Simulation summary

Task: estimate the PBE+D3(BJ) result for a freestanding sheet of Ta2Nb2SSe7 (space group No. 8) (2 ML).
Answer: near-Fermi-level density of states (DOS, window half-width ≈ 0.2 eV) 0.563 states/eV per atom

Task: estimate the PET-OMat-S (machine-learned potential) result for Ge substituting for Sb in orthorhombic ZnSb (space group Pbca) (1 in 16).
Answer: ΔE_sub 0.53 eV

Task: estimate the PBE result for hexagonal InGaO3 (space group P63/mmc).
Answer: theoretical widest DOS gap near the Fermi level EF 1.598 eV and theoretical energy gap between occupied and unoccupied states 1.598 eV
Measurements on InGaO3 (β-Ga2O3 type, C2/m) find a band gap of 3.3 eV (approximate).

Q: What does PBEsol give for a (11-20)-oriented surface of Na3YCl6 (space group No. 148) (10.5 Å thin film)?
A: The electron affinity is 2.60 eV.

Task: estimate the HSE06@PBE result for HfSnSi2O8 (space group No. 119).
Answer: theoretical widest DOS gap near the Fermi level EF 4.765 eV and theoretical energy gap between occupied and unoccupied states 4.765 eV

Q: What does LDA give for a (001) film of MgCuAl2 (about 14 Å thick, with Ge for the outermost Al)?
A: The work function φ is 4.71 eV.

Task: estimate the PBEsol result for substitutional tin on the chromium site in CuCrO2 (space group No. 12) (substitution level 1/8) (remark: doubtful: the moment doesn't fit the electron count, so bands are partly filled on this k-mesh).
Answer: net μ_spin per cell 3.446 μ_B and maximum local spin moment 2.724 μ_B

Q: What does LDA give for Ge substituting for Sb in SbI4 (space group Imma) (1 in 6)?
A: The near-Fermi-level density of states (DOS, window half-width ≈ 0.4 eV) is 0.695 states/eV per atom.

Task: estimate the PET-OMat-S (machine-learned potential) result for substitutional zirconium on the hafnium site in HfSiS (space group No. 129) (biaxial ε∥ = -1% on (001), doping level 1/8).
Answer: ΔE_sub -0.23 eV

Q: What does PBEsol give for the (11-20) surface of hcp Ru (space group P63/mmc) (8.2 Å film)?
A: The work function φ is 4.18 eV.
Experiment gives Ru (hcp, P63/mmc) a work function of 4.71 eV (298 K).

Q: What does PBEsol give for a (110)-oriented surface of fluorite-type CoSi2 (7.5 Å thin film)?
A: The γ_surf is 1.99 J/m2.

Q: What does PBE+D3(BJ) give for substitutional phosphorus on the sulfur site in Ga4Te2SeS (space group No. 156) (substitution level 1/4)?
A: The theoretical energy gap between occupied and unoccupied states is 0.000 eV.

Task: estimate the PET-MAD-S 1.6 (machine-learned potential) result for the (100) surface of K2Au3 (space group Immm) (7.3 Å film).
Answer: γ_surf 0.43 J/m2

Q: What does r2SCAN give for a (100)-oriented surface of Hf3TiNb2N6 (space group No. 12) (13.4 Å thin film)?
A: The near-Fermi-level density of states (DOS, window half-width ≈ 0.2 eV) is 0.332 states/eV per atom.

Task: estimate the rev-vdW-DF2 result for SiGe (space group No. 166) (-1% in-plane biaxial strain, (0001)-oriented (pseudocubic {111})).
Answer: theoretical widest DOS gap near the Fermi level EF 0.394 eV and theoretical energy gap between occupied and unoccupied states 0.394 eV
In the lab, Si0.5Ge0.5 (alloy, amorphous) shows an optical gap of 1.43 eV (film, hydrogenated a-Si,Ge:H, about 50 at.% Ge, magnetron sputtered, Tauc plot).

Q: What does PBEsol give for TiSiC2 (space group P63mc)?
A: The theoretical minimum direct band gap is 1.166 eV.

Q: What does LDA give for a (100)-oriented surface of LuNi2B2C (space group No. 139) (6.8 Å thin film)?
A: The mean distance to the closest neighbouring atom is 1.799 Å, the slab thickness between the outermost nuclei is 5.318 Å and the minimum nearest-neighbour distance is 1.448 Å.

Task: estimate the PBE+D3(BJ) result for a neutral Pt-on-Ti antisite in TiPt2Se6 (space group P-3m1) (36-atom cell).
Answer: mean outward NN displacement Δr around the defect -0.013 Å and largest displacement magnitude among host-lattice atoms 0.228 Å

Q: What does revTPSS give for the (111) surface of cubic Ag2O (space group Pn-3m) (11.1 Å film)?
A: The electron affinity is 4.50 eV.

Task: estimate the PBE result for neutral antisite germanium on the lead sublattice in PbGeO3 (space group No. 161) (30-atom cell, μi = μi(pure element)).
Answer: E_form 0.70 eV

Task: estimate the HSE06@PBE result for a freestanding sheet of Ge2SSe (space group No. 26) (3 ML).
Answer: theoretical band gap 1.64 eV
When bulk Ge2SSe (alloy, Pnma) is measured, the band gap is 1.38 eV (polarised absorption and photoreflectance).

Task: estimate the r2SCAN result for the (001) surface of TiGe2O6 (space group C2) (11.6 Å film) (remark: doubtful: the cells may differ in a second way, such as a distortion that only some of them made, so their differences needn't come from the stated change).
Answer: electron affinity 4.80 eV

Task: estimate the LDA result for CdGeHf2Cl12 (space group No. 166) (remark: doubtful).
Answer: orientationally averaged effective hole mass (harmonic average) 2.997 m_0

Q: What does LDA give for the (110) surface of MoGeSi (space group I4mm) (9.2 Å film)?
A: The near-Fermi-level density of states (DOS, window half-width ≈ 0.2 eV) is 0.543 states/eV per atom.

Task: estimate the PBE result for substitutional aluminum on the germanium site in GeSi2C2Sn (space group No. 156) (substitution level 1/4) (remark: doubtful).
Answer: ΔE_sub 0.29 eV

Q: What does r2SCAN+D3(BJ) give for W2Mo2TeS3Se4 (space group Pm)?
A: The volume per atom is 20.1 Å³/atom.

Task: estimate the EAM (force field) result for WCoMo2 (space group No. 12).
Answer: Voigt–Reuss–Hill shear modulus 98.73 GPa, polycrystalline Young's modulus (Hill) 257.1 GPa and largest normal-mode wavenumber at the simulation cell's Brillouin-zone center 271.8 cm⁻¹

Task: estimate the PBE+D3(BJ) result for a neutral cadmium-site vacancy in brucite-type H2CdO2 (cell size N_atoms = 30).
Answer: net μ_spin per cell 1.998 μ_B and maximum local spin moment 0.246 μ_B

Q: What does RPBE give for a neutral Ta vacancy in Ta2O5 (space group Cmmm) (28-atom cell, O-rich) (remark: doubtful: it includes the strain energy of another functional's geometry)?
A: The E_form is 2.78 eV.

Task: estimate the PET-MAD-S 1.6 (machine-learned potential) result for a sheet of HfSnSe4.
Answer: largest normal-mode wavenumber at the simulation cell's Brillouin-zone center 243.1 cm⁻¹

Q: What does PBEsol give for the (010) surface of cerussite (PbCO3) (space group Pnma) (10.3 Å film)?
A: The theoretical band gap is 3.40 eV.
When bulk PbCO3 (Pnma) is measured, the band gap is 4.4 eV.

Task: estimate the PET-OMat-S (machine-learned potential) result for a (001)-oriented surface of WGe (space group No. 198) (12.5 Å thin film).
Answer: γ_surf 1.65 J/m2